monoclinic PdIrHf$_{2}$Si$_{2}$ (space group P2$_{1}$/c) (2:2 superlattice) was studied in r2SCAN, where its calculated bandgap equals 0.0 eV.

Within TM, tetragonal CdSiN$_{2}$ (space group I$\bar{4}$2d) is found to have a calculated bandgap of 1.8 eV.

Within GW (G₀W₀@HSE06), tetragonal germanium disulphide (GeS$_{2}$) (space group P4$_{2}$/nmc) is found to have a calculated bandgap of 3.1 eV. As measured, GeS2 (amorphous) has an optical gap of 3.07 eV.

Within HSE06, tetragonal CuBS$_{2}$ (space group I$\bar{4}$2d) is found to have a calculated bandgap of 2.8 eV. As measured, it has an optical gap of 3.61 eV (at an unstated temperature, by diffuse reflectance, on a powder).

Within PBEsol, Ga2VPO8 (space group P-4) (2 + 2 superlattice) is found to have a calculated bandgap of 3.4 eV.

Within LMBJ, monoclinic CaBaSeTe (space group P2$_{1}$/m) is found to have a calculated bandgap of 2.2 eV.

Within BEEF-vdW, tetragonal U$_{2}$SbAsSe$_{2}$ (space group P$\bar{4}$m2) (1:1 superlattice) is found to have a calculated bandgap of 0.0 eV.

monoclinic BiSr$_{4}$SbBr$_{2}$ (space group P2/m) (1:1 superlattice) was studied in r2SCAN, where its calculated bandgap equals 1.2 eV.

Within PBEsol, tetragonal Ag$_{2}$CaGe$_{2}$ (space group I4/mmm) is found to have a calculated bandgap of 0.0 eV.

triclinic PTeS$_{2}$ (space group P1) was studied in LDA, where its calculated bandgap equals 1.0 eV.

cubic indium monobromide (InBr) (space group Fm$\bar{3}$m) was studied in HISS, where its calculated bandgap equals 1.9 eV. As measured, InBr (Cmcm) has a band gap of 2.13 eV (single crystal, 2 K, wavelength-modulated absorption).

Within sX-LDA, Sr2Y2Cu2SeSTe4 (space group Amm2) is found to have a calculated bandgap of 1.1 eV.

Within HSE06, CaMgGeSiN4 (space group P1) (2 + 2 superlattice) is found to have a calculated bandgap of 4.3 eV.

Within HSE06, rhombohedral Pt$_{3}$Pd$_{3}$Ti$_{2}$ (space group R$\bar{3}$m) (1:1 superlattice) is found to have a calculated bandgap of 0.0 eV.

monoclinic TiZrHf$_{2}$C$_{2}$Si$_{2}$ (space group Pm) (1:1 superlattice) was studied in r2SCAN, where its calculated bandgap equals 0.0 eV.

rhombohedral Cu$_{3}$KRbCsAsP (space group R3m) (1:1 superlattice) was studied in HSE06, where its calculated bandgap equals 2.1 eV.

Within r2SCAN+D3(BJ), a sheet of LaFI2 is found to have a calculated bandgap of 3.1 eV.

cubic Pt$_{6}$CoFe (space group Fm$\bar{3}$m) (1:1 superlattice) was studied in rVV10, where its calculated bandgap equals 0.0 eV.

W (space group Im-3m) was studied in HSE06, where its calculated bandgap equals 0.0 eV. Experimentally, it has a band gap of 0 eV (a metal, no gap).

cubic Rh$_{3}$GdC (space group Pm$\bar{3}$m) was studied in PBEsol+U+SOC, where its calculated bandgap equals 0.0 eV. In the lab, it shows a band gap of 0 eV (metallic, no gap).

orthorhombic Ti$_{3}$Zr$_{3}$Sc$_{2}$P$_{4}$ (space group Pmn2$_{1}$) (2:2 superlattice) was studied in HSE06, where its calculated bandgap equals 0.0 eV.

monoclinic PdNiMgSrSi$_{2}$ (space group P2/m) (1:1 superlattice) was studied in HSE06, where its calculated bandgap equals 0.0 eV.

K2ScInO4 (space group P-3m1) (1 + 1 superlattice) was studied in MGGAC, where its calculated bandgap equals 3.6 eV.

A freestanding sheet of Ti$_{2}$PSe$_{2}$ (bilayer, parallel stacking, Se over P) was studied in rVV10, where its calculated bandgap equals 0.0 eV.

Within r2SCAN+rVV10, 2H-stannic sulfide (space group P$\bar{3}$m1) is found to have a calculated bandgap of 1.9 eV. In the lab, it shows a band gap of 2.31 eV.

A freestanding sheet of cobalt monoselenide (CoSe) (2L, parallel orientation, Se eclipsing Se) was studied in EV93, where its calculated bandgap equals 0.0 eV.

Within rMS-RPBEl, hexagonal RuAlMo$_{4}$N$_{2}$ (space group P$\bar{6}$m2) (2:2 superlattice) is found to have a calculated bandgap of 0.0 eV.

Within PBEsol, rhombohedral SnNi$_{6}$Sb (space group R$\bar{3}$m) (2:2 superlattice) is found to have a calculated bandgap of 0.0 eV.

Within revPBE0, hexagonal CuBaSb (space group P6$_{3}$/mmc) is found to have a calculated bandgap of 1.1 eV.

Within r2SCAN, orthorhombic La$_{2}$TeSO$_{2}$ (space group Aem2) (2:2 superlattice) is found to have a calculated bandgap of 0.3 eV.

monoclinic Al$_{2}$Pd$_{2}$Ca$_{2}$SiGe (space group Pm) (1:1 superlattice) was studied in r2SCAN, where its calculated bandgap equals 0.0 eV.

tetragonal GaPdLaN (space group P4/nmm) was studied in PBEsol, where its calculated bandgap equals 0.0 eV.